DFT results

Within PET-OMat-S (machine-learned potential), monoclinic Cr2TiTaN4 in #8 is found to have an average volume per atom of 10 Å^3/atom.
NiAs-type IrSn was studied in optB88-vdW, where its average volume per atom equals 20 Å^3/atom. When it is measured, the volume is 19.05 Å³/atom (diffraction).